First-principles data

| crystal | space group | method | result | lab value |
|---|---|---|---|---|
| Y4B7C9 | Pm | DFT-PBE | magnetic moment 0.00 μB per atom | - |
| CaMnB2O6 | R-3 | r²SCAN+U | volumetric mass density 3.52 g cm⁻³; E_hull (compound itself excluded from the hull) 11 meV/atom | - |
| celestine (SrSO4) | Pnma | DFT-r2SCAN | V/N 12.8 Å^3/atom | volume 12.78 Å³/atom (diffraction) |
| Ca2ZrO4 | P21/c | DFT-r2SCAN | V/N 14.1 Å^3/atom | - |
| TcLi2Br6 | C2/m | r²SCAN+rVV10 | maximum on-site magnetic moment 1.97 μ_B; μ0M 0.00 T; magnitude of the spin polarization at the Fermi level 0.0 %; energy of the lowest non-ferromagnetic order relative to the ferromagnetic state -5.5 meV per magnetic atom | - |
| SnIr3 | Pm-3m | DFT-PBE | V/N 15.8 Å^3/atom | - |
| Ca3C4N2 | P1 | DFT-r2SCAN | V/N 14.3 Å^3/atom | - |
| BeLi2Ge | F-43m | DFT-r2SCAN | ΔEf -0.24 eV per atom | - |
| PH2Cl2 | P1 | r²SCAN+D4 | volumetric mass density 1.78 g cm⁻³; E_hull (compound itself excluded from the hull) 63 meV/atom | - |
| PbAuPt | Cmcm | DFT-r2SCAN | magnetic moment 0.00 μB per atom | - |
| ThTe2Se | P21/m | HSEsol | magnetic moment 0.00 μB per atom | - |
| Be2MgH6 | C2/m | r²SCANh | ΔEf -0.12 eV per atom | - |
| NO3Cl | P21 | r²SCAN+D4 | calculated band gap 3.59 eV | - |
| RaPoF6 | R-3m | DFT-r2SCAN | volumetric mass density 6.55 g cm⁻³; cohesive energy per atom 4.13 eV per atom | - |
| Co2Cs2O5 | Cccm | r²SCAN+rVV10 | ΔEf -1.34 eV per atom | - |
| Ir2MnZr | P4/mmm | DFT-r2SCAN | V/N 15.8 Å^3/atom | - |